Computed values

NbNiAl2 (space group Pmmn) by DFT-PBEsol → computed E$_{gap}$ 0.00 eV
B$_3$P$_2$N (space group P3m1) by HSEsol → computed E$_{gap}$ 1.17 eV
RuW (space group R3), at the lattice parameters of WMo by DFT-PBEsol → computed E$_{gap}$ 0.00 eV [lab value: unstrained RuW (phase not stated): band gap = 0 eV (a metal, no gap)]
Ru$_2$Ge$_3$ (space group P$\bar{4}$c2), pressurized to 6 GPa by DFT-HSE06 → computed E$_{gap}$ 0.74 eV [lab value: Ru2Ge3 (tetragonal high-temperature phase, P-4c2) at ambient pressure: band gap = 0.34 eV (high-temperature phase, gap derived from resistivity, resistivity vs temperature)]
Sc4IrAg3 (space group P4/mmm) by DFT-HSE06 → computed E$_{gap}$ 0.00 eV
ZnBeS$_2$ (space group P$\bar{4}$m2), +1.5% [001] uniaxial strain by DD-r²SCANH → computed E$_{gap}$ 4.54 eV
WScBaNaO$_6$ (space group F$\bar{4}$3m) by DFT-r2SCAN → computed E$_{gap}$ 2.71 eV
Ga$_5$PAs$_4$ (space group I$\bar{4}$m2), +1.6% (001) biaxial strain by DFT-PBEsol → computed E$_{gap}$ 0.43 eV [lab value: unstrained Ga5PAs4 (alloy, F-43m): band gap = 1.62 eV (300 K)]
MoN2 (space group P63/mmc), at 20 GPa by B3LYP → computed E$_{gap}$ 2.22 eV
BiSbGeO$_5$ (space group Cm), +2.4% [001] uniaxial strain by r²SCAN0 → computed E$_{gap}$ 4.62 eV
InFe$_2$Re (space group Fm$\bar{3}$m) by DFT-r2SCAN → computed E$_{gap}$ 0.00 eV
Sn$_4$HfS$_6$Se$_4$ (space group P3m1), (0001) plane strained biaxially by +1.5%, remaining dimensions unchanged by DSH → computed E$_{gap}$ 1.39 eV
W2O2IBr3 (space group P1) by optB88-vdW → computed E$_{gap}$ 0.00 eV
LaGaSe2 (space group P21), at 2 GPa by TASK → computed E$_{gap}$ 1.13 eV
TlLiI$_2$ (space group Cmcm) by DFT-r2SCAN → computed E$_{gap}$ 3.30 eV
Ga2C (space group P63/mmc) by DFT-HSE06 (remark: doubtful) → computed E$_{gap}$ 0.31 eV